First-principles data

[r2SCAN+D3(BJ)] VSnS2Se2 (Pm), at p = 6 GPa: electronic density of states near the Fermi level (within about 0.2 eV) = 0.486 states/eV per atom, spin polarization near E_F = 63.39 %, largest local magnetic moment (spin contribution) = 1.324 μ_B
[HSE06] AlHfPd2 (P4/mmm), lattice parameters set to MgHfPd2 values: calculated E_gap = 0.00 eV; vs experiment: unstrained AlHfPd2 (L2_1, Fm-3m): band gap 0 eV (a metal, no gap)
[r²SCAN] AgLaPtAu (R3m): electronic density of states near the Fermi level (within about 0.2 eV) = 0.307 states/eV per atom, average v_F = 6.741 10⁵ m/s, free-carrier plasma energy averaged over all directions = 4.359 eV, unscreened plasma energy in the basal plane = 4.975 eV, Drude ħω_p (c-axis component) = 2.741 eV, (ρλ)_avg over directions = 19.87 10⁻¹⁶ Ω m²
[PBE0] M-YTaO4, under uniaxial strain of +3% in the [100] direction, other dimensions fixed: calculated E_gap = 6.59 eV; vs experiment: unstrained YTaO4 (C2/c): band gap 5.0 eV (transmittance)
[r²SCAN] K6OPo2 (P-3m1): lowest Γ-point phonon frequency excluding acoustic modes (imaginary reported as negative) = 45.35 cm⁻¹, orientationally averaged electronic relative permittivity ε_r,∞ = 4.037, directionally averaged long-wavelength refractive index = 2.009
[r²SCAN] HfMoC2 (R3m): electronic density of states near the Fermi level (within about 0.2 eV) = 0.056 states/eV per atom
[r²SCAN] AlSiP (Cm): static k value = 10.5
[vdW-DF-C09] MoVSe4 (P-6m2): average volume per atom = 20.3 Å^3/atom
[HSE12s+SOC] BaPtSnGe2 (Fmm2): average volume per atom = 23.2 Å^3/atom
[HSE06] ZrHf2SSe5 (P3m1), -0.5% [11-20] uniaxial strain: calculated E_gap = 1.01 eV
[r²SCAN] Na2MoO2Se2 (C2/c), lattice parameters set to Na2MoO2S2 values (remark: without LO-TO splitting): highest optical phonon frequency at Γ = 907 cm⁻¹
[PBEsol+D3] RbGeAs (P3m1): ΔH_f = -0.31 eV per atom
[MACE-MPA-0 (machine-learned potential)] Sc2GeSb (R-3m): average volume per atom = 23.3 Å^3/atom
[HSE06] YNiC2 (Amm2): lowest Γ-point phonon frequency excluding acoustic modes (imaginary reported as negative) = 196.8 cm⁻¹
[GGA-PBEsol] rhombohedral LaGaO3 (R-3c), -2% uniaxial strain along [0001]: average volume per atom = 11.6 Å^3/atom; vs experiment: unstrained LaGaO3 (R-3c): volume 11.91 Å³/atom (diffraction)
[rev-vdW-DF2] LiTiRhPb (F-43m), at p = 2.5 GPa: average volume per atom = 15.8 Å^3/atom
[PBEsol+SOC] PbCdBr2I2 (C2/m): calculated E_gap = 2.22 eV
[LDA] Cs2RbBi3Te2SSe3 (P1) (remark: doubtful): m_h* (harmonic average over directions) = 0.847 m_0
[SG4] BeAgAuGeS4 (I-4) (remark: without LO-TO splitting): highest optical phonon frequency at Γ = 565 cm⁻¹
[TM] Sr3Se2Te (P-3m1): average volume per atom = 32.4 Å^3/atom
[Stillinger-Weber (force field)] CdHg2Zn2Se5 (I-4m2): bulk modulus B = 57 GPa
[GGA-PBEsol] ScO2 (C2/m): lowest Γ-point phonon frequency excluding acoustic modes (imaginary reported as negative) = 194.0 cm⁻¹, average κ_L at 300 K = 22.91 W/(m·K), directionally averaged lattice thermal conductivity at 300 K without isotope scattering = 22.93 W/(m·K)
[PET-MAD-S 1.6 (machine-learned potential)] CuGa3As2Se2 (P-4m2), at p = 4.5 GPa: lowest Γ-point phonon frequency excluding acoustic modes (imaginary reported as negative) = 55.48 cm⁻¹
[GGA-PBEsol] LiScTe2 (P-3m1) (remark: doubtful): static k value = 24.1